According to EAM (force field), FeCo3Pd3 in Imm2 (at 4 GPa) has an atomic volume of 12.7 Å³/atom.
According to DFT-r2SCAN, PbGe$_{3}$ in P3m1 has an atomic volume of 26.9 Å³/atom.
According to SevenNet-l3i5 (machine-learned potential), CoMn$_{2}$Ge in F$\bar{4}$3m (under an applied pressure of 4 GPa) has an atomic volume of 11.6 Å³/atom.
According to DFT-r2SCAN, Sn$_{2}$CaBa$_{3}$O$_{9}$ in P$\bar{3}$m1 has an atomic volume of 15.3 Å³/atom.
According to DFT-PBEsol, Os$_{2}$PO$_{5}$ in I4$_{1}$/amd has an atomic volume of 11.5 Å³/atom.
At the DFT (LDA) level, Al$_{2}$NiPt in P4/mmm shows an atomic volume of 12.7 Å³/atom.
According to SevenNet-0 (machine-learned potential), NbLu$_{2}$LiO$_{6}$ in P2$_{1}$/c has an atomic volume of 12.0 Å³/atom.
According to PET-MAD-S 1.6 (machine-learned potential), fcc zirconium has an atomic volume of 23.6 Å³/atom. Measurements on Zr (Im-3m) find a volume of 23.72 Å³/atom (diffraction).
According to DFT (LDA), Sb$_{2}$Se$_{2}$Te in R$\bar{3}$m ([11$\bar{2}$0] axis strained uniaxially by +2%) has an atomic volume of 27.3 Å³/atom. As measured, unstrained Sb2Se2Te (R3m) has a volume of 28.79 Å³/atom (diffraction).
At the DFT-PBEsol level, GaAlLi$_{2}$SSe$_{3}$ in P1 shows an atomic volume of 22.1 Å³/atom.
According to HSE06+D3(BJ), Ge$_{3}$Cl$_{8}$ in F$\bar{4}$3c (under an applied pressure of 2 GPa) has an atomic volume of 25.7 Å³/atom.
At the DFT-HSE06 level, CoMgK$_{2}$H$_{6}$ in P$\bar{3}$m1 (under an applied pressure of 5 GPa) shows an atomic volume of 11.9 Å³/atom.
According to DFT-PBEsol, SnCdGeO$_{5}$ in C2/c has an atomic volume of 12.8 Å³/atom.
At the DFT-PBEsol level, AgCa$_{2}$SbS$_{4}$ in P2/m shows an atomic volume of 21.6 Å³/atom.
According to MACE-MPA-0 (machine-learned potential), Ni$_{2}$Cr$_{2}$C in R$\bar{3}$m has an atomic volume of 10.3 Å³/atom.
According to SevenNet-0 (machine-learned potential), Al$_{2}$NiPd$_{6}$ in Fmmm (remark: doubtful: it relaxed to a cell whose proportions differ from the given one's by over 8%) has an atomic volume of 14.4 Å³/atom.
According to SevenNet-0 (machine-learned potential), Ni$_{7}$Re in Fm$\bar{3}$m has an atomic volume of 11.3 Å³/atom.
According to DFT-r2SCAN, Na2O in Fd-3m (-2% biaxial strain in the (111) plane) has an atomic volume of 40.2 Å³/atom. In the lab, unstrained Na2O (Fm-3m) shows a volume of 14.25 Å³/atom (diffraction).
At the DFT-PBEsol level, CoMn$_{2}$Si in I4/mmm (remark: doubtful) shows an atomic volume of 10.8 Å³/atom.
According to HSE12s, ReCoAs$_{2}$ in P6$_{3}$/mmc (remark: doubtful: it relaxed to a cell whose proportions differ from the given one's by over 8%) has an atomic volume of 14.3 Å³/atom.
At the rVV10 level, TaNbO in P4mm shows an atomic volume of 13.9 Å³/atom.
According to DFT-PBEsol, Nb8Fe in Fmmm has an atomic volume of 16.6 Å³/atom.
At the DFT-r2SCAN level, Cd3HgTe4 in R3m shows an atomic volume of 35.4 Å³/atom.
According to DFT-PBEsol, NbTaVN$_{3}$ in P3m1 has an atomic volume of 9.9 Å³/atom.
At the DFT-r2SCAN level, Tl$_{2}$GeClBr$_{5}$ in I4mm shows an atomic volume of 30.0 Å³/atom.
According to DFT-PBEsol, Ni2OCl2 in I41/amd has an atomic volume of 16.0 Å³/atom.
According to GFN1-xTB (tight binding), zinc-blende AlAs in F-43m (-3% biaxial strain in the (001) plane) has an atomic volume of 21.1 Å³/atom. Experimentally, unstrained AlAs (F-43m) has a volume of 22.67 Å³/atom (diffraction).
According to DFT-PBEsol, PtBa$_{2}$NaO$_{6}$ in P4/mmm has an atomic volume of 14.0 Å³/atom.
At the PET-OMat-S (machine-learned potential) level, BaSrNb$_{4}$O$_{12}$ (SBN50) in P2/m (+2.4% (100) biaxial strain) shows an atomic volume of 14.6 Å³/atom.
According to DFT-PBEsol, Nb$_{3}$B$_{2}$ in P4/mbm ([110] axis strained uniaxially by +1%) has an atomic volume of 12.4 Å³/atom.
According to DFT-PBEsol, AlFe$_{3}$Ge$_{2}$ in P6/mmm (ferromagnetically ordered) has an atomic volume of 13.9 Å³/atom.
At the DFT-r2SCAN level, Zn$_{6}$NiIrBa$_{2}$ in R$\bar{3}$m ([1$\bar{1}$00] axis strained uniaxially by +1%) shows an atomic volume of 21.6 Å³/atom.